{"compound": "MgTe", "space_group": "Fm-3m", "method": "DFT-PBEsol", "bulk modulus [GPa]": 50}
{"compound": "In2AlAs2Sb", "space_group": "P3m1", "system": "at 1 GPa", "method": "DFT (LDA)", "remark": "without LO-TO splitting", "top optical phonon [cm-1]": 317}
{"compound": "B1 SrO", "method": "DFT-PBE", "remark": "without LO-TO splitting", "top optical phonon [cm-1]": 208, "observed": "highest zone-centre phonon = 224 cm⁻¹"}
{"compound": "In2GaSb3", "space_group": "P3m1", "method": "DFT-PBE", "energy of formation [eV/atom]": -0.12}
{"compound": "TaTiRu2Rh2Co2", "space_group": "Pmmm", "method": "DFT-PBEsol", "volume [Å³/atom]": 13.1}
{"compound": "Pb2HfZrO6", "space_group": "P4/mmm", "method": "revPBE", "volume [Å³/atom]": 14.8}
{"compound": "HfTaNb2N4", "space_group": "P2/m", "system": "under 2.5 GPa", "method": "DFT (r2SCAN)", "volume [Å³/atom]": 10.8}
{"compound": "Mn6ZnSnC2", "space_group": "P4/mmm", "method": "MACE-MPA-0 (machine-learned potential)", "shear modulus (Hill average) [GPa]": 75.71, "Young's modulus (Hill average) [GPa]": 189.4, "elastic constant C11 [GPa]": 234.9, "elastic constant C12 [GPa]": 74.31, "elastic constant C13 [GPa]": 71.44, "elastic constant C33 [GPa]": 236.3}
{"compound": "calcite-type MnCO3", "method": "DFT (r2SCAN)", "remark": "not the ground state", "net moment [μB/atom]": 1.00}
{"compound": "MnZnF4", "space_group": "Cmmm", "method": "DFT-PBE", "lattice constant a [Å]": 6.872, "lattice constant b [Å]": 6.919, "lattice constant c [Å]": 3.256, "density [g/cm³]": 4.211, "mean distance to the nearest neighbour [Å]": 2.082}
{"compound": "ordered W0.5Mo0.5O3", "space_group": "Fm-3m", "system": "(001)-plane biaxial strain: +3%", "method": "DFT-PBEsol", "remark": "doubtful: the gap is so narrow that the bands may be crossed or inverted", "theoretical band gap [eV]": 0.07}
{"compound": "CdCr2S4 thiospinel", "system": "under biaxial strain of +2.25% in the (001) plane, other dimensions fixed", "method": "PET-OMat-S (machine-learned potential)", "remark": "without LO-TO splitting", "top optical phonon [cm-1]": 349, "observed": "unstrained CdCr2S4 (cubic spinel, Fd-3m): highest zone-centre phonon = 396 cm⁻¹ (single crystal, Raman scattering)"}